Q: What does r²SCAN give for high quartz (SiO2) (+1% uniaxial strain along [0001])?
A: The volume is 13.7 A^3/atom.
Measurements on unstrained SiO2 (P6222) find a volume of 13.23 Å³/atom (diffraction).

Q: What does PBEsol give for gallium aluminum nitride (GaAl2N3) in C222, No. 21?
A: The volume is 10.8 A^3/atom.

Task: estimate the r²SCAN result for tantalum niobium tungsten carbide (Ta2NbWC4) in P-6m2, No. 187 (-1% biaxial strain in the (0001) plane).
Answer: volume 11.1 A^3/atom

Q: What does PBE give for In3Al2P2Sb3 in Imm2, No. 44?
A: The volume is 29.7 A^3/atom.

Task: estimate the PBE result for ordered Al0.25Ga0.75Bi in P-43m, No. 215.
Answer: volume 33.5 A^3/atom

Task: estimate the PBE result for LaMnCo intermetallic in Imma, No. 74 (+3% biaxial strain in the (001) plane).
Answer: volume 17.8 A^3/atom

Q: What does PBE give for PbCdS2 in P3m1 (at 1 GPa)?
A: The volume is 30.0 A^3/atom.

Task: estimate the PBE result for Ga2AlP3 in I-4m2.
Answer: volume 20.9 A^3/atom